Calculated properties

r2SCAN+rVV10 run on Mg/Nb co-doped rocksalt GaN with 4.17% Mg and 2.08% Nb on the cation sites, fully relaxed Ga45Mg2NbN48 supercell, one special quasi-random structure (remark: not checked against measurements) finished: lattice constant a = 4.222 Å
PBEsol run on rock-salt Al0.83Sc0.17N doped with 16.7 at.% Y (cation basis), fully relaxed Al32Sc8Y8N48 supercell, one special quasi-random structure (remark: not checked against measurements) finished: lattice constant a = 4.303 Å
r2SCAN+rVV10 run on AlN:Zn,Ta (33.3 and 16.7 cat%, respectively), layered hexagonal structure with the layers fixed flat, fully relaxed Al24Zn16Ta8N48 supercell, one special quasi-random structure (remark: not checked against measurements) finished: lattice constant a = 3.380 Å, lattice constant c = 4.395 Å
r²SCAN run on molybdenum borocarbide (space group Cmcm), lattice parameters ordered b > a > c (remark: the lattice has imaginary phonons at 295 K in one or more functionals) finished: lattice constant a = 3.098 Å, lattice constant b = 17.407 Å, lattice constant c = 3.065 Å
r²SCAN run on wurtzite AlN with carbon and oxygen impurities occupying 4.17% and 4.17% of the anion sublattice, respectively, relaxed lattice, Al48C2N44O2 simulation cell (remark: not checked against measurements) finished: lattice constant a = 3.114 Å, lattice constant c = 4.985 Å
LDA run on rutile TiO2 with 2 Al for Ti and 1 O vacancy in 8 formula units, lowest arrangement found, (101) film at 0% biaxial strain, space group Cm, the ideal rutile cell's axes (remark: not checked against measurements) finished: lattice constant a = 4.504 Å, lattice constant b = 4.504 Å, lattice constant c = 2.927 Å, volume per formula unit = 29.68 Å³, largest deviation of a cell angle from 90° = 1.7 degrees
r2SCAN+rVV10 run on CaTiO3 perovskite, (111) film at 0% biaxial strain, space group Pnma, pseudocubic axes a ≤ b ≤ c (remark: not checked against measurements; its symmetry isn't settled) finished: lattice constant a = 3.796 Å, lattice constant b = 3.822 Å, lattice constant c = 3.822 Å, volume per formula unit = 55.44 Å³, mean bond angle at the anions that join octahedra = 154.5 degrees, largest deviation of a cell angle from 90° = 0.4 degrees
RPBE run on L12 Pd3Pb finished: lattice constant a = 4.152 Å; vs experiment: a = 4.036 Å (single crystal, powder X-ray diffraction)